DFT results

When AgGaHg₂Te₄ [I4̄, tetragonal] is calculated with r2SCAN, the bulk modulus is 43 GPa. When Ca4Rh2Au2CN [I4/mmm] is calculated with r2SCAN, the bulk modulus is 84 GPa. We ran PBEsol on Hg2ZnSe2Te [I-4m2] and found that its bulk modulus is 52 GPa. We ran MACE-MPA-0 (machine-learned potential) on Sn2ZrGe3Se12 [P1] and found that its bulk modulus is 12 GPa. We ran PET-OMat-S (machine-learned potential) on AgMg₄Pt₂ [R3̄m, rhombohedral] and found that its bulk modulus is 80 GPa. When AsInMnSe [R3m, rhombohedral] is calculated with PBEsol (remark: not the ground state), the bulk modulus is 54 GPa. We ran r2SCAN on TiTaCo5Pt [Pmm2] and found that its bulk modulus is 258 GPa. When Mg2Ga2S2Se3 [P-3m1] is calculated with rev-vdW-DF2, the bulk modulus is 40 GPa. We ran SevenNet-0 (machine-learned potential) on Sr2CrF6 [Cmce] and found that its bulk modulus is 54 GPa. When HfGeO4 (I41/a) is measured, the bulk modulus is 242 GPa (high-pressure angle-dispersive powder X-ray diffraction). We ran SevenNet-l3i5+D3(BJ) (machine-learned potential) on hafnium germanate [I4̄m2, tetragonal] and found that its bulk modulus is 174 GPa. We ran PET-OMAD-S (machine-learned potential) on Cu₂Pt₃ [R3̄m, rhombohedral] and found that its bulk modulus is 220 GPa. When AsKNaRb [P6₃mc, hexagonal] is calculated with r2SCAN, the bulk modulus is 16 GPa. We ran r2SCAN on GaInN₄ScY [Pm, monoclinic] and found that its bulk modulus is 140 GPa. We ran PET-OMAD-S (machine-learned potential) on AlMg₂Y [Fm3̄m, cubic] and found that its bulk modulus is 47 GPa. When BeCd₆Te₇ [R3, rhombohedral] is calculated with r2SCAN, the bulk modulus is 43 GPa. When Zr (P63/mmc) is measured, the bulk modulus is 94.5 GPa (adiabatic, ultrasonics). When face-centered cubic zirconium is calculated with rVV10, the bulk modulus is 93 GPa.